DFT results

YCoSi3 in #107; r2SCAN meta-GGA; formation energy -0.62 eV per atom
Re8OsSiAs20 in #12, (110) surface plane; r2SCAN+rVV10; work function φ 4.88 eV
TlNbO3 in #14; r2SCAN meta-GGA; clamped-ion permittivity ε_∞ computed with the r2SCAN functional 6.06
CaB2C2 in #55; HSE06 hybrid DFT; net spin moment 0.00 μB/atom
Cu3MgCdIn3Si4S16 in P-4; derived from HSE06, and from the study of doping limits (r2SCAN, against HSE06's band edges); width of the Fermi-level window between the doping limits 0.68 eV
MgO in #187; r2SCAN meta-GGA; calculated lowest direct bandgap 4.84 eV; vs measured: MgO (Fm-3m): band gap = 7.8 eV
LiZn2BS4 in Pmc21; r2SCAN meta-GGA; G 38 GPa; Young's modulus 97 GPa
Fe2W2MoO12 in #60; r2SCANh; volume per atom 16.5 A^3/atom
topaz (Al2SiO4F2); HSE06 hybrid DFT; formation energy -3.28 eV per atom; vs measured: formation enthalpy = -3084.5 kJ/mol (topaz, 298.15 K)
Ag7Mn6PoF42 in #2; r2SCAN+U; volume per atom 13.3 A^3/atom
HfGe4O10 in Pbcn; r2SCAN meta-GGA; volume per atom 10.2 A^3/atom
PtSbI in #131; r2SCAN+rVV10; D_calc 8.31 g/cm3; E_coh per atom 3.83 eV per atom; D(E_F) 0.198 per eV per atom
iridarsenite (IrAs2) in #14; HSE06 hybrid DFT; calculated band gap E_g 1.31 eV; vs measured: optical gap = 1.0 eV (arsenopyrite type, powder, 298 K, approximate value, diffuse reflectance)
Ti33Ge2Si13 in F222; r2SCAN meta-GGA; G 90 GPa; Young's modulus 219 GPa
ordered Sn0.125Si0.875 in #215; r2SCAN meta-GGA; formation energy 0.08 eV per atom
Mg2Zr7C3N6 in P-31m; DFT (PBEsol); formation energy -1.42 eV per atom
CaAuSb in #194, (0001) surface plane; r2SCAN meta-GGA; E_surf 0.71 J/m²
Ba2Nb7O8S2 in #139; r2SCAN meta-GGA; formation energy -2.40 eV per atom
FeAl10Mo9O30 in #1; r2SCAN+U; compression modulus 135 GPa
CuMnS2 in #8, (10-1) surface plane; r2SCAN meta-GGA; E_surf 0.50 J/m²
Ba4Cu3O7 in #217; r2SCAN+U; G 41 GPa; Young's modulus 107 GPa
LuScIn4O4 in #166; r2SCAN meta-GGA; volume per atom 18.1 A^3/atom
Rb7Sc6O12 in #189, no spin; r2SCAN+rVV10; D_calc 3.69 g/cm3; E_coh per atom 5.45 eV per atom; D(E_F) 0.054 per eV per atom
Na3SbBr6 in #14; r2SCAN+rVV10; D_calc 3.89 g/cm3; energy relative to competing phases 25 meV/atom; E_coh per atom 2.82 eV per atom
Mg2Fe3Ni9P7 in #174; r2SCAN meta-GGA; formation energy -0.53 eV per atom
GaAlSbAs in #24; r2SCAN+rVV10; compression modulus 65 GPa
Bi4Fe8O19 in #10; r2SCAN+U; volume per atom 12.8 A^3/atom
Cs20BiAs3S16F8 in #38; HSEsol; calculated band gap E_g 2.37 eV
Sr2Pt(OH)2S2 in C2/m; r2SCAN meta-GGA; volume per atom 16.7 A^3/atom
Na3AlO3 in C2/m; r2SCAN meta-GGA; D_calc 2.65 g/cm3; energy relative to competing phases 32 meV/atom; E_coh per atom 4.40 eV per atom
Ti8MoC6Sb2 in #7; r2SCAN meta-GGA; D_calc 5.75 g/cm3; energy relative to competing phases 18 meV/atom; E_coh per atom 6.34 eV per atom; D(E_F) 0.38 per eV per atom
Ba3(PO4)2 in #166, (0001) surface plane; r2SCAN meta-GGA; ionisation energy 4.50 eV